crystal  symmetry  system  method  remark  result  experiment
rock-salt KBr  -  using the r2SCAN-rVV10 relaxed structure  G0W0 from r2SCAN, plus r2SCAN's shift by spin-orbit coupling  -  calculated energy gap 7.40 eV  band gap = 7.5 eV
HoIr  Pm-3m  -  rVV10  4f moments left out  Ir spin magnetic moment ms 0.00 μB  -
Fe4O5  Cmcm  -  r2SCANh  -  average volume per atom 9.8 Å³/atom  volume = 9.94 Å³/atom (diffraction)
Tl2CdSnSe4  I-42m  -  rVV10  -  average volume per atom 29.3 Å³/atom  -
rock-salt YS  Fm-3m  -  vdW-DF2  -  G_iso 36.7 GPa; isotropic Young's modulus 96.0 GPa; ν_iso 0.306; elastic tensor component C11 194 GPa; elastic tensor component C12 26.7 GPa; elastic tensor component C13 26.7 GPa  shear modulus = 48.88 GPa (NaCl type, polycrystal), Young's modulus = 125.5 GPa (single crystal, isotropic average of ultrasonic single-crystal elastic constants), Poisson's ratio = 0.284 (NaCl type, polycrystal), C11 = 250 GPa, C12 = 20 GPa
alpha-Cd3As2  I41/acd  -  revPBE+D3  -  enthalpy of formation 0.02 eV atom⁻¹  formation enthalpy = -41.84 kJ/mol (tetragonal, 298 K)
zinc-blende ZnTe  -  -  SCAN  -  unit-cell parameter a 6.089 Å  a = 6.101 Å (zincblende, 298 K)
B1 BaSe  -  using the r2SCAN-rVV10 relaxed structure  DD-r2SCANH with spin-orbit coupling  -  calculated energy gap 3.34 eV  band gap = 3.42 eV (NaCl type, single crystal, 2 K, indirect, X conduction band to Gamma valence band)